Calculated properties

beta-Si3N4 / SevenNet-0+D3(BJ) (machine-learned potential) / atomic volume: 10.5 Å³/atom [measured: volume 10.39 Å³/atom (150 K, diffraction)]